Calculated properties

Task: estimate the r2SCAN meta-GGA result for epsilon-NTi2 (P4_2/mnm).
Answer: mean atomic volume 12.3 Å^3/atom
When it is measured, the volume is 12.37 Å³/atom (diffraction).

Task: estimate the r²SCAN+rVV10 result for PdSr (Cmcm).
Answer: mean atomic volume 26.6 Å^3/atom

Task: estimate the r2SCAN meta-GGA result for Al5Co2Ta (I4/mmm).
Answer: E_form -0.43 eV atom⁻¹

Q: What does HSE06 hybrid DFT give for Ba2PCl (R-3m)?
A: The E_form is -1.86 eV atom⁻¹.

Q: What does r2SCAN meta-GGA give for MgHgSn2P4 (I-4) (remark: the crystal is unstable)?
A: The energy liberated on incorporation of O2 is 9.90 eV per molecule.

Task: estimate the r²SCAN+rVV10 result for Te4Ti (P4/mcc).
Answer: mean atomic volume 29.3 Å^3/atom

Task: estimate the r2SCAN meta-GGA result for YMn6Ge6 (P6/mmm).
Answer: magnetic moment 0.00 Bohr magnetons per atom

Task: estimate the r²SCAN+U result for Fe3GaLi4O8 (R-3m).
Answer: E_form -2.00 eV atom⁻¹

Q: What does r2SCAN meta-GGA give for MnP-type FeAs (Pnma)?
A: The magnetic moment is 0.00 Bohr magnetons per atom.

Task: estimate the r2SCAN meta-GGA result for a (001)-oriented Ge2Mn2Y surface (I4/mmm).
Answer: surface energy 1.22 J/m²

Task: estimate the AFQMC on the volume (with the RPA's size correction) result for ilmenite-type ZnSnO3 (R-3).
Answer: volume from auxiliary-field quantum Monte Carlo 11.36 Å^3/atom, AFQMC volume correction -0.4 % and B_AFQMC 157.7 GPa

Task: estimate the r²SCAN+U+rVV10 result for Mg2O3V (P-3m1).
Answer: E_form -2.75 eV atom⁻¹

Task: estimate the r²SCAN+rVV10 result for CN6O (Pnma).
Answer: mean atomic volume 12.8 Å^3/atom
In experiments on CN6O (Pnma), the volume is 13.58 Å³/atom (150 K, diffraction).

Task: estimate the r2SCAN meta-GGA result for a (11-1)-oriented GeSiTi surface (C2/c).
Answer: surface energy 1.34 J/m²

Task: estimate the r2SCAN meta-GGA result for a (111)-oriented Ca6NZn2 surface (Fm-3m).
Answer: E_vac − E_F 3.53 eV

Task: estimate the r2SCAN meta-GGA result for hexagonal Mn3Sn (P6_3/mmc).
Answer: E_form -0.04 eV atom⁻¹

Task: estimate the HSE06 hybrid DFT result for BaCr2O4 (Pmmn).
Answer: E_form -2.53 eV atom⁻¹

Q: What does r2SCAN meta-GGA give for a (110)-oriented Cu8Rh surface (I4/mmm)?
A: The surface energy is 1.76 J/m².

Q: What does r2SCAN meta-GGA give for a (101)-oriented Cu4KS3 surface (P4/mmm)?
A: The surface energy is 0.36 J/m².

Task: estimate the r2SCAN meta-GGA result for CsBeScSe3 (Cmcm).
Answer: magnetic moment 0.00 Bohr magnetons per atom

Q: What does LAK give for CaP2Zn2 (P-3m1)?
A: The mean atomic volume is 19.6 Å^3/atom.
As measured, CaP2Zn2 (P-3m1) has a volume of 19.31 Å³/atom (diffraction).

Q: What does HSE06 hybrid DFT give for La2PtSi3 (P6/mmm)?
A: The HSE06 bulk modulus is 104 GPa, the HSE06 shear modulus G is 70 GPa and the Young's modulus E from the HSE06 hybrid functional is 172 GPa.

Task: estimate the r2SCAN meta-GGA result for FeSc2Si2 (C2/m).
Answer: maximum atomic magnetic moment μ_max 1.90 Bohr magnetons, saturation magnetisation μ_0M_s 0.00 T, absolute spin polarisation at the Fermi level 0.00 % and energetic preference for ferromagnetism over the lowest-lying alternative ordering -69 meV per magnetic atom

Q: What does GW (G₀W₀@HSE06) give for HgCd3Se4 (P-43m)?
A: The theoretical bandgap energy is 1.41 eV.

Q: What does r²SCAN+rVV10 give for a (01-14)-oriented Cd3SeTe2 surface (P3m1)?
A: The surface energy is 0.39 J/m².

Q: What does the RPA on the bulk modulus (on r²SCAN's orbitals) give for half-Heusler CoSnTa (F-43m)?
A: The random phase approximation (RPA) bulk modulus B is 174 GPa.

Task: estimate the r2SCAN meta-GGA result for wurtzite MgTe (P63mc).
Answer: mean atomic volume 33.8 Å^3/atom
Measurements on it find a volume of 32.42 Å³/atom (diffraction).

Q: What does PBEsol+DMFT at 600 K, paramagnetic give for Ni5O6 (C2/m)?
A: The instantaneous on-site magnetic moment m_inst (DMFT) is 1.879 Bohr magnetons, the long-time μ_loc (DMFT) is 1.83 Bohr magnetons and the paramagnetic DMFT band gap is 0.3 eV.

Q: What does HSE06 hybrid DFT give for La2O7SrY2 (Cmcm)?
A: The theoretical bandgap energy is 5.32 eV.

Task: estimate the r²SCAN+U result for Fe3MnO5 (Cmcm).
Answer: E_form -1.69 eV atom⁻¹

Task: estimate the r2SCAN meta-GGA result for Ni6Y3Zn5 (Immm).
Answer: shear elastic modulus 40 GPa and Young's modulus of elasticity 107 GPa

Q: What does r2SCAN meta-GGA give for a (010)-oriented Co5Mn surface (Cmmm)?
A: The E_vac − E_F is 4.72 eV.